Simulation summary

According to PET-OMat-S (machine-learned potential), ordered Hf0.75Zr0.25N (space group Pm-3m) has a bulk modulus of 252 GPa.

According to MACE-MPA-0 (machine-learned potential), a (10-10)-oriented CrTaC2 surface (space group R-3m) (3.6 Å film) has a surface energy of 2.28 J/m².

According to rev-vdW-DF2, a (100)-oriented ordered Sc0.6In0.4N surface (space group C2/m) (18.6 Å film) has an electron affinity of 3.89 eV.

At the HSEsol level, a C-on-N substitution (CN) (site 2 of 2) in ScAl5N6 (space group C2/m) (1 in 18) shows a calculated widest gap near the Fermi level of 2.746 eV, a calculated gap between filled and empty levels of 0.000 eV and a largest spin moment on one atom of 0.279 μB.

According to MACE-MPA-0 (machine-learned potential), Hf2ZrTiO8 (space group I-4) has an energy of mixing from Zr3TiO8 and Hf3TiO8 in the I-42m structure of 0.096 meV/atom.

At the PBEsol level, a (100)-oriented Hf3Si2 surface (space group P4/mbm) (7.0 Å film) shows a work function of 3.90 eV.

According to HSE06@PBE, CuAu-ordered Al0.5Ga0.5N (space group P-4m2) has a calculated band gap of 3.95 eV.

At the PBE0 level, Al6Sb2PAs3 (space group Cm) (remark: doubtful: it includes the strain energy of another functional's geometry) shows an energy of mixing from Al2PAs and Al2SbAs in the R3m structure of 0.582 meV/atom.

According to PBEsol, CsRbW4O12 (space group F-43m) has a density of states within about 0.4 eV of the Fermi level of 0.503 states/eV per atom.

According to LDA, the (100) surface of ZrO2 (space group P42/nmc) (9.1 Å film) has an ionization energy of 5.44 eV.

According to PBE, a (100)-oriented TaAsP surface (space group C2/m) (8.0 Å film) has a work function of 4.91 eV.

According to LDA, a (11-20)-oriented wurtzite zinc sulfide surface (space group P6_3mc) (9.5 Å film) (remark: doubtful: it includes the strain energy of another functional's geometry) has a surface energy of 0.60 J/m².

At the r2SCAN+rVV10 level, a sheet of 1T-SnSe2 (space group P-3m1) (1 layer) (remark: doubtful: it includes the strain energy of another functional's geometry) shows a formation energy of -0.38 eV per atom.

According to PBEsol, the (11-20) surface of MgCu3 (space group R-3m) (8.1 Å film) has a work function of 3.74 eV.

At the PBE level, CuPt-ordered GaP0.5As0.5 shows a lattice constant a of 3.977 Å, a lattice constant c of 19.49 Å, a density of 4.578 g/cm³, a mean distance to the nearest neighbour of 2.411 Å and a shortest distance between two atoms of 2.385 Å.

According to MACE-MPA-0 (machine-learned potential), Mg2GeSiN4 (space group P2_1) has a formation energy of -0.94 eV per atom.

In the lab, ZnO (hexagonal) shows a band gap of 3.2 eV (300 K, direct). According to HSE06@PBE, BCT-zinc oxide has a calculated band gap of 2.60 eV.

According to WC, the (110) surface of HfTi2N3 (space group I4/mmm) (8.7 Å film) (remark: doubtful: it includes the strain energy of another functional's geometry) has a surface energy of 1.66 J/m².

At the r2SCAN level, a neutral Pt vacancy in B20 AlPt (space group P213) (32-atom cell, Pt-rich) shows a formation energy of 2.21 eV.

According to PBE+D3(BJ), ordered AlAs0.25Sb0.75 (space group P-43m) has a hole mass (harmonic mean over directions) of 0.184 m_e, a shear modulus (Hill average) of 31.46 GPa, a Young's modulus (Hill average) of 79.99 GPa, an elastic constant C11 of 87.02 GPa, an elastic constant C12 of 43.91 GPa and an elastic constant C44 of 40.53 GPa.

According to PBE, a (110)-oriented B2 ruthenium aluminide surface (space group Pm-3m) (8.5 Å film) has a mean distance to the nearest neighbour of 2.589 Å, a distance between the film's outermost nuclei of 6.334 Å and a shortest distance between two atoms of 2.585 Å.

At the LDA level, Lu2In3N5 (space group Immm) shows a calculated smallest direct gap of 0.313 eV.

As measured, Fe (Im-3m) has a volume of 11.73 Å³/atom (diffraction). At the PBE level, hcp iron (space group P6_3/mmc) shows a volume of 10.2 Å³ per atom.

According to r2SCAN, NbSiC2 (space group P3m1) has a lattice constant a of 3.215 Å and a lattice constant c of 16.45 Å.

At the WC level, the neutral Si self-interstitial (Si_i) in ZnSiN2 (zinc silicon nitride) (space group P3m1) (36-atom cell, from the pure elements) (remark: doubtful: it includes the strain energy of another functional's geometry) shows a formation energy of 3.31 eV.

At the PBE level, a (010)-oriented WGeSi surface (space group Cmmm) (16.2 Å film) shows a work function of 4.32 eV.

According to PBE, a neutral Ti vacancy in ZrTi2O (space group Cmmm) (32-atom cell) has a density of states within about 0.4 eV of the Fermi level of 0.773 states/eV per atom.

In the lab, bulk BiI3 (R-3) shows a smallest direct gap of 1.96 eV (single crystal, spectroscopic ellipsometry). According to LDA, a sheet of rhombohedral BiI3 (space group R-3) (1 layer) has a calculated smallest direct gap of 2.566 eV.

At the HSE06 level, Mn2CrO4 (space group C2/c) shows a calculated widest gap near the Fermi level of 2.494 eV, a calculated gap between filled and empty levels of 2.494 eV and a largest spin moment on one atom of 4.470 μB.

According to revPBE+D3, a Sb-on-Se substitution (SbSe) in Cd3SeTe2 (space group Cm) (1 in 5) has a calculated widest gap near the Fermi level of 0.483 eV and a calculated gap between filled and empty levels of 0.000 eV.

According to optB88-vdW, the (11-20) surface of CuPt-ordered GaInAs2 (space group R3m) (4.2 Å film) has an electron affinity of 3.78 eV.

According to PBEsol, a free-standing 2D crystal of NbSnPtS6 (remark: doubtful) has a work function of 5.05 eV.